Zn3MgS2Se2 (space group Cmm2) / PBEsol / V/N: 21.6 Å³ per atom
CO2 phase I, external pressure of 1.5 GPa / r2SCAN+D3(BJ) / V/N: 12.5 Å³ per atom [observed: CO2 (Pa-3) at ambient pressure: volume = 14.82 Å³/atom (150 K, diffraction)]
L21 Fe2MnSi, +1.5% isotropic strain within the (001) plane / MACE-MPA-0 (machine-learned potential) / V/N: 11.0 Å³ per atom [observed: unstrained Fe2MnSi (Fm-3m): volume = 10.92 Å³/atom (diffraction)]
Pd9Cr2Ti (space group P4/mmm) / HSE06 / V/N: 15.0 Å³ per atom
Pb2Co (space group Fddd) / PBEsol / V/N: 20.4 Å³ per atom
Sc3Hf2ZrIr6 (space group Cmmm) / PBEsol / V/N: 16.7 Å³ per atom
Ag4Mg2Sr (space group I4/mmm) / r2SCAN / V/N: 21.3 Å³ per atom
NaCdF3 (space group R3c), +1% uniaxial strain along [11-20] / HSE06 / V/N: 14.7 Å³ per atom